[r2SCAN+rVV10] LaCO (C2/m): formation energy = -2.15 eV/atom; vs expt.: formation enthalpy -1339 kJ/mol for La2O2C2, or -2.313 eV/atom (CO equilibrium pressure over La2O3 + C)
[Boltzmann equation in r2SCAN+D4] HfS₂Cl₂ (C2/m): share of the lattice thermal conductivity that is tunnelling between modes at 300 K by the Boltzmann equation in r2SCAN = 1.78 %, mean lattice thermal conductivity at 300 K by the Boltzmann equation in r2SCAN = 5.33 W/(m K), mean width of the phonons, as a share of their frequency, in r2SCAN with dispersion forces at 300 K = 1.4 %, lattice thermal conductivity in its worst direction at 300 K by the Boltzmann equation in r2SCAN = 0.99 W/(m K), ratio of the lattice thermal conductivity in r2SCAN with dispersion forces at 300 K in the best direction to that in the worst = 9.2
[r2SCAN] Zn₆Nd₂Ge₃ (P6̄2m), wavelength: 918, thickness: 10: mean absorption of a small sphere in water from 400 to 700 nm = 8.3 μm² per μm³, mean absorption of a small sphere in water from 700 to 1350 nm = 2.14 μm² per μm³, mean ε2 of the transitions between bands from 800 to 2500 nm = 20.0
[an independent-particle absorption spectrum (r2SCAN, shifted to HSE06's gap)] Sn₂TiO₄ (P4₂/mbc), gap: HSE06, wavelength: 589, thickness: 500: calculated height of the onset of absorption above the band gap = 0.05 eV, refractive index at 589 nm = 2.69, birefringence at 589 nm = 0.027
[r2SCAN+rVV10] Ga₂Si₂O₇ (P2₁/c): volume = 10.8 Å³/atom
[r2SCAN] Ni₃Fe₇ (112̄) (C2/m): surface energy = 2.30 J/m2
[r2SCAN+rVV10] Bi₂Ca₃O (Cmcm): volume = 26.3 Å³/atom
[HSE06, without spin-orbit coupling] boric oxide-I: calculated band gap in the photodiode = 8.46 eV
[harmonic phonons in HSE06 (with PBEsol+U's Born charges)] W₂FeLi₂O₈ (P1̄): root-mean-square displacement of O along one axis at 298 K by HSE06 = 0.085 Å, mean frequency of O's phonons by HSE06 = 475 cm⁻¹
[G₀W₀@r2SCAN, with spin-orbit coupling where it matters, averaged at 300 K] Y2ScN3 (P-3m1), start: r²SCAN, carriers: electrons: mean electron mass by G0W0 = 0.24 mₑ
[r2SCAN] TlMo6O17 (P-3m1): plasma frequency along a = 2.91 eV, plasma frequency along b = 2.91 eV, plasma frequency along c = 0.03 eV
[a fit to the RPA's screening (on r2SCAN's bands)] GaCdSbTe (R3m): inverse range of the screening = 1.13 Å⁻¹
[Boltzmann equation in r2SCAN+rVV10, with Hg's mass set to 132] CuHg2AlTe4 (I-4), temperature: 300, mass of: Hg, mass: 132.0: share of the lattice thermal conductivity that is tunnelling between modes at 300 K by the Boltzmann equation in r2SCAN, with one element's mass changed = 5.90 %, share of the heat-carrying phonons' scattering that is by four-phonon collisions at 300 K by the Boltzmann equation in r2SCAN, with one element's mass changed = 30.9 %, free path beyond which half of the heat is carried at 300 K by the Boltzmann equation in r2SCAN, with one element's mass changed = 68.7 nm, lattice thermal conductivity along a at 300 K by the Boltzmann equation in r2SCAN, with one element's mass changed = 1.41 W/(m K), lattice thermal conductivity along b at 300 K by the Boltzmann equation in r2SCAN, with one element's mass changed = 1.41 W/(m K), lattice thermal conductivity along c at 300 K by the Boltzmann equation in r2SCAN, with one element's mass changed = 1.47 W/(m K)
[PBEsol] Mn₂MoB₄ (Immm): mean spin polarisation of a current that phonons alone scatter = 33 %, largest spin polarisation along any direction of a current that phonons alone scatter = 46 %, size of the mean spin polarisation of a current that phonons alone scatter = 33 %, phonon-limited resistivity at 300 K along the best direction = 11.41 μΩ cm
[HSE06] TbCN₂F (Cmcm) (remark: 4f levels left out): calculated band gap = 4.06 eV
[HSE06] zinc(II) sulfide (ZnS) (R3m): calculated least direct gap = 3.38 eV; vs expt.: ZnS (zincblende, F-43m): band gap 3.8 eV (direct)
[r2SCAN] dilithium metasilicate (Li₂SiO₃) (Cmc2₁): density = 2.55 g/cm³, energy above competing phases = -42 meV/atom, cohesive energy = 5.46 eV/atom; vs expt.: density 2.52 g/cm³ (298 K)
[r2SCAN] Al₆Pd₅ (P3̄m1): phonon-limited resistivity at 300 K along the best direction in r2SCAN = 10.55 μΩ cm, ratio of the highest to the lowest resistivity by direction in r2SCAN = 1.56, phonon-limited resistivity at 77 K by Ziman's formula in r2SCAN = 2.06 μΩ cm, rise of the phonon-limited resistivity with temperature at 300 K = 0.362 % per K, Drude lifetime of the electrons at 300 K in r2SCAN = 10.9 fs, plasma energy in r2SCAN = 6.12 eV
[OFR2] Co₃Mn₂Th (P6/mmm): largest atomic moment = 2.62 μB, magnetisation = 1.09 T, size of the spin polarisation at Fermi level = 3 %, lead of parallel spins over the best other order = 44 meV per magnetic atom
[r2SCAN] HoCo2Ge2 (I4/mmm): density = 9.13 g/cm³, energy above competing phases = -65 meV/atom, states at Fermi level = 0.48 per eV per atom
[r2SCAN] B2 RhHf: calculated band gap = 0.00 eV; vs expt.: RhHf (phase not stated): band gap 0 eV (a metal, no gap)
[r2SCAN, at 300 K with vibrations] CrFeZnO₄ (Imma): volume at 300 K with vibrations by r2SCAN = 10.57 Å³ per atom
[r2SCANh] thortveitite-type Mg2As2O7 (C2/m): net magnetic moment = 0.00 μB/atom
[r2SCAN+rVV10] Ra5CrN5 (C2/m): lattice thermal conductivity in its best direction at 300 K by the Boltzmann equation in r2SCAN = 2.79 W/(m K)
[r2SCAN] Zr₅Si₃C (P6₃/mcm): mean ε2 of the transitions between bands from 800 to 2500 nm = 24.0, mean absorption of a small sphere in water from 700 to 1350 nm = 5.3 μm² per μm³, mean absorption of a small sphere in water from 400 to 700 nm = 10.9 μm² per μm³
[r2SCAN+rVV10] SnInNi₃Se₂ (R3̄m): width of the hyperbolic range of photon energy = 0.00 eV, chroma C* = 2, lightness L* = 74, redness a* = 2, yellowness b* = 1, least plasma energy over polarisations = 2.63 eV
[HSE06] HgNa₂S₂ (Pbca): calculated band gap = 3.27 eV
[r2SCAN] MoNb₂Hf (015) (Immm): work function = 3.85 eV
[r2SCAN] sulvanite-type Cu3TaS4 (P-43m), (310) surface (remark: may be polar): surface energy = 0.69 J/m2
[r2SCAN] Ga₂Zn₃Ca₃ (001) (Cmcm): surface energy = 0.75 J/m2
[r2SCAN] Sc2Rh3In (P-3m1): net magnetic moment = 0.00 μB/atom
[AMSET (on r2SCAN's bands)] orthorhombic zinc germanium dinitride: mobility of electrons in the photodiode = 951.6 cm²/(V s), mobility of holes in the photodiode = 50.6 cm²/(V s)